Calculated properties

crystal; symmetry; system; theory; result; observed
InGaAl2P4; Amm2; -; DFT (LDA); formation energy -0.46 eV per atom; -
Cu2HgSnS4; I-42m; -2.4% uniaxial strain along [100], other dimensions held; hybrid DFT (HSE06); "calculated smallest direct gap 0.876 eV; energy relative to the unstrained cell 3.640 meV/atom; uniaxial stress, positive in tension -2.238 GPa"; unstrained Cu2HgSnS4 (I-42m): band gap = 0.9 eV (powder, diffuse reflectance)